Formula, Symmetry, Functional, Average volume per atom [A^3/atom], measured
tetragonal Ni2LaGe2, #139, DFT-PBEsol, 16.9, -
cubic AcTe, #221, DFT-PBE, 33.7, -
hexagonal Pd6SiSb2, #189, DFT (r2SCAN), 16.4, -
monoclinic Cu8Cs3Se6, #12, DFT (r2SCAN), 22.5, volume 22.98 Å³/atom (diffraction)
orthorhombic NiEuGe2, #63, DFT (r2SCAN), 18.7, -
hexagonal Ga2Sr, #191, DFT (r2SCAN), 25.7, -
orthorhombic AlMgNaF6, #74, DFT (r2SCAN), 13.6, -
cubic Ga4Pd3, #229, DFT (r2SCAN), 16.0, -
cubic NbI2, #216, DFT (r2SCAN), 30.1, -
cubic FeTiSb, #216, DFT (r2SCAN), 18.0, -
TmVO4, I41/a, DFT (r2SCAN), 11.3, TmVO4 (I41/amd): volume 12.66 Å³/atom (diffraction)
monoclinic CoFePr2Si6, #8, DFT (r2SCAN), 16.5, -
tetragonal ZrGeP, #129, DFT (r2SCAN), 18.0, -
L12 Pb3La, -, DFT-PBE, 30.8, volume 29.52 Å³/atom (diffraction)
triclinic Rb3MgP3H4O4, #2, DFT (r2SCAN), 20.0, -
orthorhombic Sc4Ra5O11, #64, DFT (r2SCAN), 17.2, -
Pb(HF2)F, P21/m, r2SCAN+rVV10, 14.0, -
orthorhombic AuBa2O2Br, #71, r2SCAN+rVV10, 23.7, -
Ni2Ge, Pnma, DFT (r2SCAN), 11.6, -
monoclinic TiP2, #12, DFT (r2SCAN), 15.5, -
K2Cu10S7, C2, DFT (r2SCAN), 17.4, -
tetragonal Ir3Mg, #139, DFT (r2SCAN), 14.4, -
cubic PbTlPd, #216, r2SCAN+rVV10, 24.3, -
CuS2, Pa-3, DFT (r2SCAN), 16.1, volume 16.17 Å³/atom (diffraction)